Simulation summary

[DFT (r2SCAN)] Mo1 N1 Nb1 (#129): computed electronic band gap = 0.00 eV
[TM] Pb3 Se2 Sn1 Te2 (#8): median energy of optical transitions = 2.213 eV
[DFT (r2SCAN)] Ba1 Co3 Pb2 (#191) (remark: doubtful): net spin moment = 0.53 μ_B/atom
[hybrid DFT (HSE06)] Cr3 Si1 (#223): computed electronic band gap = 0.00 eV; vs measured: band gap 0 eV (A15, metallic, no gap)
[WC] Au2 Ba1 Ga2 (#129): DOS within ~0.4 eV of E_F = 0.544 states/eV per atom
[DFT-PBEsol] chalcopyrite MgSiAs2: direction-averaged hole mass m_h (harmonic mean) = 0.220 mₑ
[PET-OMat-S (machine-learned potential)] Ir1 Rh1 Ta1 Zn1 (#119): Hill-averaged shear modulus G_H = 86.17 GPa, VRH-averaged elastic modulus E = 229.7 GPa, second-order elastic constant C11 = 297.9 GPa, second-order elastic constant C12 = 171.4 GPa, second-order elastic constant C13 = 205.2 GPa, second-order elastic constant C33 = 306.8 GPa
[rev-vdW-DF2] H1 Nb1 S2, sheet, two layers, turned 180°, S over Nb: EA = 4.60 eV
[PET-OMat-S (machine-learned potential)] Pt2Mo-type MoNi2: average volume per atom = 12.3 Å³/atom
[OFR2] Fe2 In1 Y2 (#65) (remark: doubtful: it includes the strain energy of another functional's geometry): formation enthalpy = -0.19 eV per atom
[DFT (r2SCAN)] Ti2GaN MAX phase: formation enthalpy = -1.35 eV per atom
[DFT (LDA)] Ge1 Si1 Ti1 Zr1 (#47), 1 + 1 superlattice: formation enthalpy = -0.58 eV per atom
[r2SCAN+D4] Al1 Sb1 (#136): average volume per atom = 30.7 Å³/atom; vs measured: Al1 Sb1 (F-43m): volume 28.86 Å³/atom (diffraction)
[DFT-PBEsol] NaPoS2 (I41/amd): average volume per atom = 23.3 Å³/atom
[HISS] Al2 As1 Bi1 Cs2 H2 (#156), 2 + 2 superlattice: average volume per atom = 27.2 Å³/atom
[DFT-PBEsol] La4GePTe2 (Cmmm): formation enthalpy = -1.38 eV per atom
[PET-OMat-S (machine-learned potential)] Au1 Hf1 Ni1 Si2 (#119): formation enthalpy = -0.45 eV per atom
[DFT (LDA)] Ag1 Al1 Co2 (#123): net spin moment = 0.47 μ_B/atom
[MS-PBEl] Ca1 Mo2 O8 Sr1 (#2), 2 + 2 superlattice (remark: doubtful: it includes the strain energy of another functional's geometry): formation enthalpy = -2.50 eV per atom
[DFT (LDA)] wurtzite InAs: second-order elastic constant C44 = 22.67 GPa, Poisson's ratio (Voigt–Reuss–Hill average) = 0.303, Vickers hardness (empirical model) = 4.168 GPa, longitudinal wave speed c_L in a polycrystal = 4.108 km/s, shear sound speed (polycrystalline) = 2.184 km/s, θ_D^el = 241.5 K; vs measured: InAs (F-43m): Poisson's ratio 0.3, longitudinal speed of sound 4.28 km/s, transverse speed of sound 2.35 km/s; InAs (sphalerite, F-43m): Vickers hardness 3.3 GPa, Debye temperature 249 K
[mBEEF] Cd1 Ga2 Ti1 (#123): computed electronic band gap = 0.00 eV
[DFT-PBEsol] pyrite-type PdSe2: formation enthalpy = -0.30 eV per atom
[DFT-PBEsol] Ge1 Ni1 Pd1 Pt2 Si1 (#156), 2 + 2 superlattice: formation enthalpy = -0.51 eV per atom
[SOGGA] Br6 Cd1 Cs2 Mn1 (#187), 2 + 2 superlattice (remark: not the ground state): net spin moment = 0.50 μ_B/atom